Simulation summary

TiNbN2 (P-6m2) / GGA-PBEsol / formation energy from the elements -1.46 eV per atom
β1-Ni3Si, +0.8% uniaxial strain along [111] / GGA-PBEsol / calculated energy band gap 0.00 eV [experimental value: unstrained Ni3Si (Pm-3m): band gap 0 eV (metallic, no gap)]
hexagonal La2O2S / vdW-DF-cx / calculated energy band gap 2.97 eV
K2PdC2 (P-3m1), +1.5% uniaxial strain along [0001], other dimensions held / GLLB-SC / average electron effective mass 0.49 m₀
tetragonal ZnF2, +3% biaxial strain in the (001) plane, other dimensions held / PBEsol+D3 / total energy per atom referenced to zero strain 13.86 meV per atom / ⟨σ∥⟩ (tension positive) 6.053 GPa
rock-salt SnTe / GGA-PBE / compression modulus 42 GPa [experimental value: bulk modulus 44.7 GPa (cubic, single crystal, 150 K, from single-crystal elastic constants)]
antiperovskite Ti3InC (Pm-3m), on the lattice of Ti3AlC / PET-OMat-S (machine-learned potential) (remark: without LO-TO splitting) / highest Γ-point phonon frequency 693 cm⁻¹
ordered K0.5Li0.5F (P4/mmm) / LDA / volume 14.1 Å³/atom
NaZnAs (P4/nmm) / GGA-PBEsol / volume 20.0 Å³/atom
Na4HCl3 (Pm-3m) / PET-OMAD-S (machine-learned potential) / θD from the mean sound velocity 338.9 K
fcc Ca / r²SCAN / DOS near EF (about ±0.2 eV) 1.143 states/eV per atom / mean Fermi speed 4.452 10⁵ m/s / Drude ħω_p (rms average over x, y and z) 4.652 eV / product of resistivity and electron mean free path, averaged over directions 12.65 10⁻¹⁶ Ω m²
MgZnO2 (P4/mmm) / GGA-PBEsol / compression modulus 173 GPa
ordered Hg0.5Zn0.5S (P3m1) / GGA-PBEsol / volume 22.2 Å³/atom
ordered AlP0.5As0.5 (P-4m2) / GGA-PBEsol / transverse sound velocity vt of the polycrystalline aggregate 3.732 km s⁻¹ / θD from the mean sound velocity 443.9 K
Zr3MoAl2N2 (P3m1) / r²SCAN / volume 15.5 Å³/atom
Ba2CuO2I (R-3m) / GGA-PBEsol / GH 14.69 GPa / Hill Young's modulus EH 39.64 GPa / elastic tensor component C11 68.49 GPa / elastic tensor component C12 36.64 GPa / elastic tensor component C13 29.54 GPa
TiAlN2 (I-42d) / GGA-PBEsol / DOS near EF (about ±0.2 eV) 0.586 states/eV per atom / GH 77.42 GPa / Hill Young's modulus EH 205.9 GPa / elastic tensor component C11 282.4 GPa / elastic tensor component C12 161.1 GPa / elastic tensor component C13 169.1 GPa [experimental value: Ti0.5Al0.5N (alloy): Young's modulus 450 GPa (film, approximate, sputtered coating, residual stress -1.5 GPa)]
Sr4S3O (Pm-3m) / LAK (remark: doubtful: it includes the strain energy of another functional's geometry) / mixing energy relative to SrO and SrS in the Fm-3m structure 162.6 meV per atom
Al2GaN3 (I4/mmm) / PET-OMAD-S (machine-learned potential) / volume 8.7 Å³/atom
KTaO3 (Pm-3m), at 15 GPa / PET-OMat-S (machine-learned potential) / Tr(κL)/3 at 300 K 19.89 W/(m·K) / directionally averaged lattice thermal conductivity at 300 K without isotope scattering 20.01 W/(m·K) [experimental value: KTaO3 (Pm-3m) at ambient pressure: thermal conductivity 13.4 W/(m K) (300 K, 3-omega)]
ordered In0.5Ga0.5N (P-4m2), +2.4% uniaxial strain along [001] / HSE06@PBE / calculated energy band gap 1.29 eV [experimental value: In0.5Ga0.5N (alloy, wurtzite, P63mc): band gap 1.75 eV (film, 295 K, optical absorption)]
YLuV2O8 (I-4m2) / PET-OMAD-S (machine-learned potential) / GH 50.88 GPa / Hill Young's modulus EH 134.2 GPa / highest Γ-point phonon frequency of the simulation cell 879.9 cm⁻¹ / mixing energy relative to LuVO4 and YVO4 in the I41/amd structure 3.011 meV per atom / νH 0.319 / vL (polycrystal) 6.041 km s⁻¹
B2 YRh (Pm-3m) / GGA-PBEsol / mass per unit volume 8.231 g/cm3 / mean NN distance 2.929 Å / unit-cell parameter a 3.382 Å / mean bond length between the Rh site and its 8 nearest neighbours 2.929 Å [experimental value: a = 3.41 Å (CsCl type, 298 K)]
CuAl (Pm-3m) / GGA-PBE / volume 13.4 Å³/atom [experimental value: CuAl (C2/m): volume 14.03 Å³/atom (diffraction)]
AlAs, +3% uniaxial strain along [110], other dimensions held / GFN1-xTB (tight binding) / total energy per atom referenced to zero strain 6.292 meV per atom / tension-positive uniaxial stress 3.006 GPa
ordered ZnTe0.25Se0.75 (P-43m) / GGA-PBEsol / calculated energy band gap 0.99 eV
L12 ZrAl3 (Pm-3m) / GGA-PBEsol / volume 16.8 Å³/atom [experimental value: ZrAl3 (I4/mmm): volume 17.28 Å³/atom (diffraction)]
Cs2KLa3S6 (C2/m) / GGA-PBEsol / compression modulus 40 GPa
ZrMoN2 (P-6m2) / WC / calculated energy band gap 0.00 eV
ordered Sc0.5Al0.5N (P3m1), -4.5% biaxial strain in the (0001) plane / GGA-PBEsol / volume 11.7 Å³/atom
Mo2Al3 (I4/mmm) / GGA-PBEsol / compression modulus 153 GPa
rosiaite-type PbSb2O6, at 3 GPa / GGA-PBEsol / softest optical mode frequency at q = 0 (negative if unstable) 87.48 cm⁻¹ / Tr(κL)/3 at 300 K 7.015 W/(m·K) / phonon thermal conductivity κph in the plane normal to c at 300 K 8.437 W/(m·K) / c-axis component of the lattice thermal conductivity tensor at 300 K 4.171 W/(m·K) / directionally averaged lattice thermal conductivity at 300 K without isotope scattering 7.045 W/(m·K)